Calculated properties

## CdSnP2 (cadmium tin phosphide) (space group P3m1)
PET-OMAD-S (machine-learned potential) results
formation enthalpy: -0.01 eV atom⁻¹
observed: CdSnP2 (I-42d): formation enthalpy -89.8 kJ/mol

## TiO2 (titanium dioxide) (space group Pnma), (001) facet, 13.5 Å slab
DFT (PBEsol) results
ionization potential (IP): 6.65 eV
observed: TiO2 (P42/mnm): ionisation energy 7.36 eV (single crystal, (001) face, photoelectron spectroscopy)